First-principles data

SiSSe in P3m1 | PET-MAD-S 1.6+D3(BJ) (machine-learned potential) | atomic volume: 20 A^3/atom
Cs₃La₃Si₂Br₄ in Cc | PET-OMat-S+D3(BJ) (machine-learned potential) | atomic volume: 40 A^3/atom
MgCd₄Te₅ in Imm2, +1.2% biaxial strain in the (010) plane | MACE-MPA-0 (machine-learned potential) | atomic volume: 37 A^3/atom
rocksalt RbBr, at 2 GPa | PET-MAD-S 1.6 (machine-learned potential) | atomic volume: 37 A^3/atom; vs experimental value: RbBr (Fm-3m) at ambient pressure: volume = 40.65 Å³/atom (diffraction)
W4N3 in I4/mmm, at 4 GPa | DFT-PBE | atomic volume: 11 A^3/atom
HfNbC₂ in P4/mmm | DFT-PBE | atomic volume: 12 A^3/atom
Ni₃Pt in Fm3̄m | revPBE | atomic volume: 13 A^3/atom
SnSiWO₆ in R3, +1.5% uniaxial strain along [0001] | DFT-PBE | atomic volume: 13 A^3/atom
Ag₆STeI₂ in C2 | PET-OMAD-S (machine-learned potential) | atomic volume: 25 A^3/atom
Pd₃Ni₅Si₈ in Pm, -3% biaxial strain in the (010) plane | DFT-PBE | atomic volume: 13 A^3/atom
HfSi₂C₃ in Imm2 | PET-OMAD-S (machine-learned potential) | atomic volume: 12 A^3/atom
FeWN₂ in P6̄m2 | SevenNet-l3i5 (machine-learned potential) | atomic volume: 10 A^3/atom